Calculated properties

YbGa2Al2 in I4/mmm, (100) facet, 4.1 Å film
functional: HSE06 hybrid DFT
remark: doubtful
density of states N(E) averaged over approximately EF ± 0.2 eV: 0.423 states/eV per atom

CaTi2O4-type ferrous chromite
functional: DFT (PBEsol)
a-axis lattice constant: 2.862 Å
length of lattice vector b: 9.244 Å
c-axis lattice parameter: 9.699 Å

Ta6VRu in I4/mmm, W-for-vanadium substitution (W_V), 1 in 4
functional: HSE06 hybrid DFT
density of states N(E) averaged over approximately EF ± 0.4 eV: 0.715 states/eV per atom

alpha-copper diarsenate, Cl-for-O substitution (Cl_O) (site 1 of 4), 1 in 28
functional: r2SCAN+D3(BJ)-ATM
remark: not the ground state
net spin magnetisation per cell: 7 μ_B
highest spin magnetic moment among all atomic sites: 0.662 μ_B

CdBiS2Cl in C2/m
functional: HSE06 hybrid DFT
a-axis lattice constant: 12.95 Å
length of lattice vector b: 3.976 Å
c-axis lattice parameter: 9.555 Å

MoAlSb in I4mm, (100) surface, 8.6 Å film
functional: r2SCAN meta-GGA
WF: 4.4 eV

TaW4Ir5 in P4/mmm, neutral missing W atom (V_W) (site 2 of 2), 40-atom cell, from the pure elements
functional: r2SCAN meta-GGA
ΔEf: 3.0 eV

Zr4BN3 in Pm-3m
functional: r2SCAN+SOC
density of states N(E) averaged over approximately EF ± 0.4 eV: 0.287 states/eV per atom

Cs3RbK2Sb2 in P3m1, (11-20) surface, 12.3 Å film
functional: DFT (PBEsol)
electron affinity χ: 2.1 eV

Ti2NbGe2 in P4/mbm
functional: SevenNet-0 (machine-learned potential)
remark: without LO-TO splitting
highest optical phonon frequency at Γ: 250 cm⁻¹

Sb2Se2Te in R-3m, P-for-Se substitution (P_Se), 1 in 14
functional: DFT-LDA
remark: doubtful: it includes the strain energy of another functional's geometry
substitutional energy: 1.1 eV

K2W2O7 in P21/c, (010) surface, 6.9 Å film
functional: BEEF-vdW
electron affinity χ: 3.1 eV

TaNiB in Cmcm, (001) facet, 9.1 Å film
functional: SG4
remark: doubtful
density of states N(E) averaged over approximately EF ± 0.2 eV: 0.638 states/eV per atom

CoTeBr in Pmmn
functional: rVV10
remark: without LO-TO splitting
highest optical phonon frequency at Γ: 253 cm⁻¹

SrHN in Cmcm
functional: mBEEF
effective mass of electrons: 0.37 m0

HfSe3, sheet
functional: HISS
E_vac − E_VBM: 6.1 eV

Sc5SiS5 in C2/m
functional: MACE-MPA-0 (machine-learned potential)
bulk modulus K: 72 GPa

Ti5Rh4Pt in P4/mmm, (101) facet, 11.4 Å film
functional: HSE06 hybrid DFT
WF: 3.9 eV

Hf5VRu4 in P4/mmm, (110) facet, 4.5 Å film
functional: r2SCAN meta-GGA
remark: not the ground state; doubtful
WF: 4.0 eV

ordered ZrMoSi0.25Ge0.75 in Pm
functional: MACE-MPA-0 (machine-learned potential)
enthalpy of formation: -0.6 eV per atom

lithium hexafluoroplatinate(IV) in P4_2/mnm, neutral missing F atom (V_F) (site 1 of 2), 36-atom cell
functional: r2SCAN meta-GGA
net spin magnetisation per cell: 1 μ_B
highest spin magnetic moment among all atomic sites: 0.499 μ_B

Mg2Cd4Se3Te3 in Cm, In-for-Mg substitution (In_Mg) (next to 3 Se and 1 Te), 1 in 6
functional: r2SCAN meta-GGA
substitutional energy: 2.1 eV

TaSe2H in R3m
functional: DFT-LDA
enthalpy of formation: -0.8 eV per atom

MnFeNi6 in P4/mmm
functional: MEAM (force field)
C44: 101.0 GPa
ν_VRH: 0.302

Mg2ScPd3 in P4/mmm, neutral missing Pd atom (V_Pd) (next to 4 Mg, 6 Pd and 4 Sc), 24-atom cell, from the pure elements
functional: DFT (PBEsol)
ΔEf: 2.0 eV

Sc4AgZn5 in P4/mmm, (110) facet, 9.3 Å film
functional: r2SCAN meta-GGA
E_surf: 1.3 J/m2

Ti3Co2Au3 in P-62m, Cu-for-Au substitution (Cu_Au), 1 in 9
functional: BEEF-vdW
remark: doubtful: it includes the strain energy of another functional's geometry
substitutional energy: 0.3 eV

D019 Ni3In, (10-10) facet, 4.6 Å film
functional: BEEF-vdW
remark: doubtful: it includes the strain energy of another functional's geometry
E_surf: 1.2 J/m2

potassium silver trifluoride in Pnma
functional: r2SCAN meta-GGA
volume: 16 Å3/atom
expt.: volume = 16.09 Å³/atom (293 K, diffraction)

Y4PtAl3 in Pmm2, neutral missing Pt atom (V_Pt), 32-atom cell, from the pure elements
functional: r2SCAN meta-GGA
ΔEf: 3.5 eV

KAsF6 in R-3m, (11-20) surface, 15.0 Å film
functional: HISS
calculated electronic band gap: 9.4 eV

orthorhombic Al2InBP4 in No. 38, Zn replacing B, 1 in 4
functional: r2SCAN meta-GGA
substitutional energy: -1.5 eV